Simulation summary

formula & symmetry & system & method & remark & result & measured \\
\hline
Mg2CdZnO4 & P4/mmm & -1.5% biaxial strain in the (100) plane & WC & doubtful: the gap is so narrow that the bands may be crossed or inverted & computed electronic band gap 0.06 eV & - \\
IrCu₃ & I4/mmm & - & PET-OMat-S (machine-learned potential) & - & lowest zone-centre optic mode frequency (negative when imaginary) 138.2 1/cm & - \\
Au₂Cu₂InAl & P6̄m2 & on the lattice of Co2Cu2InAl & GGA-PBEsol & - & DOS at the Fermi level 0.168 states/eV per atom & - \\
ScAuAl & F4̄3m & - & GGA-PBEsol & - & electronic density of states near the Fermi level (within about 0.2 eV) 1.282 states/eV per atom; mean Fermi velocity ⟨vF⟩ 2.219 10⁵ m/s & - \\
RuCuAg & I4mm & +1% biaxial strain in the (110) plane & GGA-PBEsol & - & volume per atom 13.9 Å^3/atom & - \\
Sr₂RuNbO₆ & I4/m & -4.5% biaxial strain in the (001) plane, other dimensions held & optB88-vdW & - & electronic density of states near the Fermi level (within about 0.2 eV) 0.330 states/eV per atom; spin polarization near EF -72.00 %; largest single-site spin moment (m_max) 0.668 Bohr magnetons & - \\
SnSb2Te4 & - & sheet & r²SCAN & - & computed electronic band gap 0.83 eV & - \\
InGa₂AlSb₄ & Pmm2 & -0.8% biaxial strain in the (001) plane & LDA & - & computed minimum direct band gap 0.228 eV & - \\
Ga₂AlAs₃ & Imm2 & +2% biaxial strain in the (001) plane & PET-OMAD-S+D3(BJ) (machine-learned potential) & - & strain energy per atom 5.244 meV per atom; mean in-plane stress σ∥ (positive = tensile) 1.854 GPa & - \\
Th₃Au₄ & R3̄ & - & r2SCAN+SOC & - & electronic density of states near the Fermi level (within about 0.4 eV) 0.854 states/eV per atom & - \\
monoclinic ZrO₂ & - & -1.5% biaxial strain in the (001) plane & GGA-PBE & - & unit cell dimension a 5.113 Å; unit-cell edge length b 5.167 Å; cell length c 5.448 Å; volumetric mass density 5.757 g/cm3; average nearest-neighbor distance 2.073 Å; shortest Zr–X distance (X in the first shell) 2.034 Å & ZrO2 (P21/c): a = 5.148, b = 5.203, c = 5.316 Å (on the paper's own axes); unstrained ZrO2 (α, P21/c): density = 5.68 g/cm³ \\
MoSeTe & - & 2D slab & GGA-PBE & - & electronic density of states near the Fermi level (within about 0.2 eV) 0.316 states/eV per atom & - \\
In₃P₂Sb & C222 & - & PET-OMAD-S (machine-learned potential) & - & bulk modulus B0 55 GPa & - \\
Ag2CuAl & P3m1 & at 5 GPa & GGA-PBE & - & volume per atom 15.2 Å^3/atom & - \\
Li₂Cu₂SeTe & P4mm & - & r²SCAN & - & me* 0.26 m0 & - \\
Mo₄Se₇Te & Cm & +1% uniaxial strain along [001] & PET-OMat-S+D3(BJ) (machine-learned potential) & - & volume per atom 20.5 Å^3/atom & - \\